Calculations on Sn_Ga in hexagonal Al5Ga (P-6m2, no. 187) (1 out of 4) with r2SCAN yield a lattice constant a of 2.861 Å, a lattice constant c of 14.12 Å, a mean distance from the doped site to its 12 nearest neighbours of 2.932 Å and a change in volume per atom of 2.924 %.
Calculations on Mg_Ti in monoclinic ordered Zr0.5Ti0.5Se2 (P2/m, no. 10) (1 out of 4) with r2SCAN+rVV10 yield a lattice constant a of 6.034 Å, a lattice constant b of 3.712 Å, a lattice constant c of 6.385 Å, a mean distance from the doped site to its 6 nearest neighbours of 2.711 Å and a change in volume per atom of 0.004 %.
With r2SCAN, we obtain for tetragonal AlCu3Ti4 (P4mm, no. 99) a lattice constant a of 2.995 Å and a lattice constant c of 13.11 Å.
Calculations on TaNi7As2 (I4/mmm) with r2SCAN yield a lattice constant a of 3.668 Å, a lattice constant c of 19.02 Å, a density of 9.625 g/cm³, a mean distance to the nearest neighbour of 2.399 Å and a shortest distance between two atoms of 2.332 Å.
Calculations on HfTiS2Se2 (P2/m) with r2SCAN+D3(BJ) yield a lattice constant a of 5.984 Å, a lattice constant b of 3.582 Å, a lattice constant c of 6.203 Å, a density of 5.601 g/cm³, a mean distance to the nearest neighbour of 2.502 Å and a mean distance from Hf to its 6 nearest neighbours of 2.600 Å.
With r2SCAN, we obtain for Bi_Cu in orthorhombic Cu2HgSe4Si (Pmn21, no. 31) (1 out of 8) a lattice constant a of 8.052 Å, a lattice constant b of 6.939 Å, a lattice constant c of 6.718 Å and a change in volume per atom of 4.119 %.
Calculations on Co_Ni (site 2 of 2) in tetragonal Ni3Pd5 (P4/mmm, no. 123) (16.7% Co-doped) with r2SCAN yield a lattice constant a of 2.735 Å, a mean distance from the doped site to its 12 nearest neighbours of 2.648 Å and a change in volume per atom of 0.377 %.
With r2SCAN, we obtain for orthorhombic Ga2NTa4 (Pbam, no. 55) a lattice constant a of 7.205 Å, a lattice constant b of 9.864 Å and a lattice constant c of 3.039 Å.
Calculations on In substituting for W in wolframite-type MgWO4 (P2/c) (1 in 4) with r2SCAN yield a lattice constant a of 4.660 Å, a lattice constant b of 5.767 Å, a lattice constant c of 5.064 Å, a mean distance from the doped site to its 6 nearest neighbours of 2.142 Å and a change in volume per atom of 3.755 %.
With r2SCAN, we obtain for rhombohedral Cd5HgSe6 (R3, no. 146) a lattice constant a of 7.525 Å and a lattice constant c of 21.28 Å.
Calculations on Ta_Sc in tetragonal Ge2NbSc2Ti (P-4m2, no. 115) (1 out of 8) with r2SCAN yield a lattice constant a of 3.872 Å, a lattice constant c of 7.341 Å, a mean distance from the doped site to its 5 nearest neighbours of 2.775 Å and a change in volume per atom of -2.024 %.
Calculations on Ga_Zn in rhombohedral K4Sb2Zn (R-3m, no. 166) (1 out of 4) with r2SCAN yield a lattice constant a of 6.003 Å, a lattice constant c of 28.84 Å, a mean distance from the doped site to its 2 nearest neighbours of 2.498 Å and a change in volume per atom of 0.136 %.
With r2SCAN, we obtain for Pb_Ba in tetragonal Ba2MnO4 (I4/mmm, no. 139) (1 out of 10) (remark: not the ground state) a lattice constant a of 3.921 Å, a lattice constant c of 13.26 Å, a mean distance from the doped site to its 9 nearest neighbours of 2.705 Å and a change in volume per atom of -0.457 %.
Calculations on Bi_Te (site 4 of 4) in monoclinic Ge7S2SeTe4 (Cm, no. 8) (1 out of 12) with PBEsol (remark: doubtful: the cells may differ in a second way, such as a distortion that only some of them made, so their differences needn't come from the stated change) yield a lattice constant a of 6.928 Å, a lattice constant b of 4.017 Å, a lattice constant c of 23.69 Å and a change in volume per atom of -0.790 %.
Calculations on Hf_Nb in trigonal Ba3FeNb2O9 (P-3m1, no. 164) (1 out of 6) with r2SCAN yield a lattice constant a of 5.789 Å, a lattice constant c of 7.106 Å, a mean distance from the doped site to its 6 nearest neighbours of 2.087 Å and a change in volume per atom of 0.461 %.
With r2SCAN, we obtain for YbGa2Al2 (I4/mmm) a lattice constant a of 4.165 Å, a lattice constant c of 10.96 Å, a density of 6.404 g/cm³, a mean distance to the nearest neighbour of 2.643 Å and a shortest distance between two atoms of 2.436 Å.
With r2SCAN, we obtain for Ir_Sn in tetragonal Cu2S4SnZn (I-4, no. 82) (1 out of 4) a lattice constant a of 5.397 Å, a lattice constant c of 10.66 Å, a mean distance from the doped site to its 4 nearest neighbours of 2.280 Å and a change in volume per atom of -2.151 %.
With r2SCAN, we obtain for monoclinic Au9Ca3Sn2 (C2/m, no. 12) a lattice constant a of 14.21 Å, a lattice constant b of 10.43 Å and a lattice constant c of 4.324 Å.
With r2SCAN, we obtain for tetragonal Co2CuTa (P4/mmm, no. 123) a lattice constant a of 3.799 Å and a lattice constant c of 3.339 Å.
Calculations on tetragonal Pd5ScTe (P4/mmm, no. 123) with r2SCAN yield a lattice constant a of 4.065 Å and a lattice constant c of 7.384 Å.
Calculations on orthorhombic OZr2 (Pnnm, no. 58) with r2SCAN yield a lattice constant a of 5.165 Å, a lattice constant b of 5.739 Å, a lattice constant c of 3.215 Å, a density of 6.916 g/cm³, a mean distance to the nearest neighbour of 2.288 Å and a mean distance from Zr to its 3 nearest neighbours of 2.294 Å.
Calculations on P_S (site 6 of 7) in monoclinic ordered W0.75Mo0.25S1.75Se0.25 (Pm, no. 6) (1 out of 28) with r2SCAN+rVV10 yield a lattice constant a of 5.532 Å, a lattice constant b of 3.196 Å, a lattice constant c of 12.46 Å, a mean distance from the doped site to its 3 nearest neighbours of 2.420 Å and a change in volume per atom of -0.464 %.
With r2SCAN, we obtain for hexagonal AuLa2Si2Zn (P-6m2, no. 187) a lattice constant a of 4.278 Å and a lattice constant c of 8.772 Å.
Calculations on YTa15Se8 (I4mm) with r2SCAN+D3(BJ) yield a lattice constant a of 6.758 Å and a lattice constant c of 19.97 Å.
Calculations on Hg substituting for Zn (site 1 of 2) in Mg3CdZn2O6 (Pmm2) (1 in 8) with r2SCAN yield a lattice constant a of 3.302 Å, a lattice constant b of 3.302 Å, a lattice constant c of 13.97 Å, a mean distance from the doped site to its 4 nearest neighbours of 2.236 Å and a change in volume per atom of 1.692 %.
With HSE06, we obtain for rhombohedral ordered Ga0.625Al0.375N (R3m, no. 160) a lattice constant a of 3.146 Å and a lattice constant c of 61.66 Å.
Calculations on Sr_La in hexagonal IrLa (P63/mmc, no. 194) (1 out of 16) with r2SCAN yield a lattice constant a of 4.492 Å, a lattice constant c of 5.750 Å, a mean distance from the doped site to its 6 nearest neighbours of 3.026 Å and a change in volume per atom of 0.180 %.
In experiments on CGa2Mo2 (P63/mmc), a = 3.031, c = 18.11 Å. With r2SCAN, we obtain for hexagonal CGa2Mo2 (P63/mmc, no. 194) a lattice constant a of 3.049 Å and a lattice constant c of 17.96 Å.
With r2SCAN, we obtain for Cr_Mo in cubic MoTaTiW (F-43m, no. 216) (1 out of 8) a lattice constant a of 6.382 Å, a mean distance from the doped site to its 8 nearest neighbours of 2.769 Å and a change in volume per atom of -0.193 %.
With r2SCAN, we obtain for Ni_Cu (next to 4 Al and 8 Cu) in tetragonal Al4Cu5 (I4/mmm, no. 139) (1 out of 15) a lattice constant a of 7.836 Å, a lattice constant c of 3.744 Å, a mean distance from the doped site to its 12 nearest neighbours of 2.577 Å and a change in volume per atom of -0.701 %.
With r2SCAN+D3(BJ), we obtain for triclinic Mo3Se7TaTe (P1, no. 1) a lattice constant a of 3.373 Å, a lattice constant b of 5.841 Å and a lattice constant c of 13.47 Å.
Experiment gives Te3Tl5 (I4/mcm) a = 8.929, c = 12.607 Å (tetragonal, 298 K). Calculations on tetragonal Te3Tl5 (I4/mcm, no. 140) with r2SCAN yield a lattice constant a of 9.040 Å and a lattice constant c of 12.88 Å.